the Bethe-Salpeter equation (on r2SCAN's bands, from G0W0's gap) run on cubic sodium molybdate [Fd-3m, No. 227], gap: G0W0 finished: calculated first bright exciton energy (based on the G0W0 gap) = 4.86 eV
the Bethe-Salpeter equation (on r2SCAN's bands) run on Mg4HgS5 [I-4], gap: HSE06 finished: lowest singlet exciton binding energy from the Bethe–Salpeter equation = 0.254 eV, first bright exciton energy above S1 = 0.000 meV, energy difference ΔE between the first non-dark singlet state and the lowest singlet state = 0.000 meV, total oscillator strength f_tot of the first bright exciton = 1.87 per nm³, first bright exciton's oscillator strength in its most strongly absorbed polarisation = 2.8 per nm³, energy of the lowest singlet exciton relative to the lowest triplet = 350.6 meV
DFT-r2SCAN run on orthorhombic CuIn2Sc [Cmcm, No. 63] finished: net magnetization = 0.0 μB/atom
r2SCAN+rVV10 run on orthorhombic Ba2InSe5Tm [Cmc2_1, No. 36] finished: ΔEf = -1.9 eV atom⁻¹
DFT-r2SCAN run on tetragonal AsFe2PSr [I4mm, No. 107] finished: largest local moment = 2.67 μ_B, net magnetization = 0.00 T, absolute DOS spin polarization at EF = 0.00 %, magnetic energy difference ΔE = E_other − EFM (lowest-energy other order) = -246 meV per magnetic atom
DD-RSH-CAM with spin-orbit coupling run on Na2CuTaSe4 [Fddd] finished: calculated excess of the smallest direct bandgap over the fundamental bandgap at the DD-RSH-CAM level = 0.00 eV
DFT-r2SCAN run on (110)-oriented cubic LiPd2Sn surface [Fm-3m, No. 225] finished: surface energy = 1.0 J/m2
DFT-r2SCAN run on tetragonal AgIn7Rb2 [P4mm, No. 99] finished: mass density = 5.97 g/cm3, decomposition energy (negative if stable) = 33 meV atom⁻¹, cohesive energy Ec = 2.30 eV atom⁻¹, density of states at the Fermi level = 0.45 per eV per atom
DFT-r2SCAN run on (21-31)-oriented phenacite-type zinc germanate surface finished: ionization potential (IP) = 6.8 eV
DFT-HSE06 run on AgZn3InS5 [P1] finished: calculated lowest direct bandgap = 2.41 eV, calculated band gap including spin-orbit coupling = 2.41 eV
HSE06+D3 run on CH5PO3N2 [P-1] finished: ΔEf = -0.9 eV atom⁻¹
DFT-r2SCAN run on tetragonal tantalum monoboride [I4_1/amd, No. 141] finished: V/N = 11 Å³ per atom [measured: TaB (Cmcm): volume = 11.21 Å³/atom (diffraction)]
DFT-PBEsol run on FeB-type PtY finished: calculated energy gap = 0.0 eV
DFT-r2SCAN run on (110)-oriented tetragonal zinc cyanamide surface [I-42d, No. 122] finished: ionization potential (IP) = 6.3 eV
r2SCAN, for its lowest face run on tetragonal AlO6Ru2 [P4_2/mnm, No. 136] finished: specific surface energy = 1.16 J/m2, workfunction ϕ = 6.48 eV
DFT-r2SCAN run on (121)-oriented orthorhombic Cu4Ge4Tb3 surface [Immm, No. 71] finished: work function φ = 3.9 eV